First-principles data

CuIn5Se8 [F-43m, cubic] by GGA-PBEsol -> theoretical band gap 0.00 eV [measured: CuIn5Se8 (phase not stated): optical gap = 1.32 eV (ordered vacancy compound)]
Mo7CrN8 [P3m1, trigonal] by GGA-PBEsol -> density of states within about 0.4 eV of the Fermi energy 0.434 states/eV per atom
NbCo2 [Fd-3m, cubic] by GGA-PBE -> mean atomic volume 12.7 Å³/atom [measured: volume = 12.95 Å³/atom (diffraction)]
Ge2Sc2Te5 [P-3m1, trigonal], P-3m1 ordered phase, 0% dissimilar pairs by PET-OMat-S (machine-learned potential) (remark: doubtful: it includes the strain energy of another functional's geometry) -> energy difference ΔE with respect to the P-3m1 arrangement having 29% dissimilar-atom pairs 58.67 meV per atom